Simulation summary

| Formula | Symmetry | experiment | Theory | Remark | Result |
|---|---|---|---|---|---|
| CuK$_2$NbS$_4$ | Fddd, no. 70 | a = 5.585, b = 13.132, c = 23.126 Å (diffraction, on the paper's own axes) | optB88-vdW | - | lattice constant a 5.565 Å; lattice constant b 12.995 Å; lattice constant c 22.889 Å |
| diamond-cubic Ge | - | zone-centre LO phonon 9 THz (cubic) | LAK | the same as without the splitting, since it has no polar mode | highest phonon at Γ with LO-TO splitting 298 cm⁻¹ |